{"compound": "AlTaO4", "space_group": "P-4m2, #115", "method": "DFT-PBEsol", "volume [Å³ per atom]": 9.8, "measured": "AlTaO4 (C2/m): volume 11.73 Å³/atom (diffraction)"}
{"compound": "MgSnN2", "space_group": "P3m1, #156", "method": "SevenNet-l3i5 (machine-learned potential)", "remark": "without LO-TO splitting", "top optical phonon [cm⁻¹]": 599}
{"compound": "InAlBi2", "space_group": "P3m1, #156", "method": "DFT-PBEsol", "calculated band gap [eV]": 0.00}
{"compound": "Sn2S3Se", "space_group": "Ima2, #46", "method": "DFT-PBE", "calculated band gap [eV]": 0.83}
{"compound": "AgMgAuSn", "space_group": "F-43m, #216", "method": "SCAN", "volume [Å³ per atom]": 18.7}
{"compound": "Pt4Zn3Ga3", "space_group": "P2/m", "system": "+0.8% biaxial strain in the (001) plane", "method": "DFT-PBE", "longest distance from Pt to its first shell of neighbours [Å]": 3.048, "strain normal to the (001) plane [%]": -0.895}
{"compound": "anatase (TiO2)", "system": "-0.75% biaxial strain parallel to (001)", "method": "GFN1-xTB (tight binding)", "calculated smallest direct gap [eV]": 1.794, "measured": "unstrained TiO2 (anatase, I41/amd): smallest direct gap 3.5 eV"}
{"compound": "Cd5S2SeTe2", "space_group": "R3m, #160", "system": "+2% biaxial strain parallel to (0001)", "method": "Stillinger-Weber (force field)", "energy relative to the unstrained cell [meV/atom]": 7.032, "mean in-plane stress, positive in tension [GPa]": 1.911}
{"compound": "Pt3Ta2Se8", "space_group": "Pbam, #55", "system": "(001) biaxial strain, ε∥ = -3%, ε⊥ = 0", "method": "PBE0@PBE", "calculated smallest direct gap [eV]": 1.828}
{"compound": "InAl5", "space_group": "P2/m", "system": "on the lattice of CdAl5", "method": "DFT-PBE", "mean distance to the nearest neighbour [Å]": 2.829, "mean distance from the In site to its 12 nearest neighbours [Å]": 2.974}
{"compound": "MnFe4Co2", "space_group": "Fmm2, #42", "method": "DFT-PBE", "longest distance from Fe to its first shell of neighbours [Å]": 2.467}
{"compound": "Pb3HfTi2O9", "space_group": "Pmm2, #25", "method": "DFT-PBEsol", "remark": "doubtful", "hole mass (harmonic mean over directions) [m_e]": 0.502}
{"compound": "Ti2Nb3Mo3", "space_group": "Pmm2, #25", "system": "-1.2% biaxial strain parallel to (010)", "method": "DFT (r2SCAN)", "lattice constant a [Å]": 4.388, "lattice constant b [Å]": 4.713, "lattice constant c [Å]": 6.372, "density [g/cm³]": 8.345, "mean distance to the nearest neighbour [Å]": 2.700, "shortest distance from Nb to its first shell of neighbours [Å]": 2.681}
{"compound": "WTi3O8", "space_group": "C2/m, #12", "system": "+2.25% biaxial strain parallel to (010)", "method": "DFT (LDA)", "density of states within about 0.4 eV of the Fermi level [states/eV per atom]": 0.455, "largest spin moment on one atom [μB]": 0.000}
{"compound": "Ni2GeSi", "space_group": "Pmn2_1, #31", "system": "+2% biaxial strain parallel to (010)", "method": "DFT-PBEsol", "lattice constant a [Å]": 3.424, "lattice constant b [Å]": 5.167, "lattice constant c [Å]": 5.762, "density [g/cm³]": 7.106, "mean distance to the nearest neighbour [Å]": 2.303, "shortest distance from Ni to its first shell of neighbours [Å]": 2.267}
{"compound": "NaLiTe2", "space_group": "P6_3/mmc, #194", "method": "hybrid DFT (HSE06)", "calculated band gap [eV]": 0.62}
{"compound": "VMoN2", "space_group": "P-3m1", "system": "-1.5% biaxial strain in the (0001) plane", "method": "DFT-PBEsol", "lowest optical phonon at the zone centre (negative if imaginary) [cm⁻¹]": 238.3}
{"compound": "wurtzite GaP", "method": "DFT-PBEsol", "lattice constant a [Å]": 3.831, "lattice constant c [Å]": 6.314, "density [g/cm³]": 4.167, "mean distance to the nearest neighbour [Å]": 2.351, "shortest distance from Ga to another atom [Å]": 2.351, "measured": "GaP (P63mc): a = 3.839, c = 6.34 Å (nanostructure, powder X-ray diffraction); GaP (cubic -43m, F-43m): density 4130 kg/m³"}
{"compound": "Li2TaNbO6", "space_group": "Pmm2", "method": "DFT-PBE", "longest distance from Nb to its first shell of neighbours [Å]": 2.000}
{"compound": "CsNaVO3", "space_group": "Cmcm, #63", "method": "PBE+U", "net moment [μB per atom]": 0.17}
{"compound": "LaSiGeTaO8", "space_group": "I-4m2, #119", "system": "-1.5% biaxial strain parallel to (100)", "method": "DFT-PBE", "volume [Å³ per atom]": 12.4}
{"compound": "Fe2CoNi", "space_group": "P2/m", "system": "+1% uniaxial strain along [010]", "method": "DFT (LDA)", "density of states within about 0.2 eV of the Fermi level [states/eV per atom]": 0.939, "mean Fermi velocity [10⁵ m/s]": 2.815, "spin polarisation near the Fermi level [%]": -66.85, "largest spin moment on one atom [μB]": 2.678}
{"compound": "La2RuFeSi2", "space_group": "P-4m2", "method": "PET-OMat-S (machine-learned potential)", "elastic constant C44 [GPa]": 18.96}
{"compound": "KBiO2", "space_group": "R-3m, #166", "method": "r2SCAN+D3(BJ)", "hole mass (harmonic mean over directions) [m_e]": 2.056}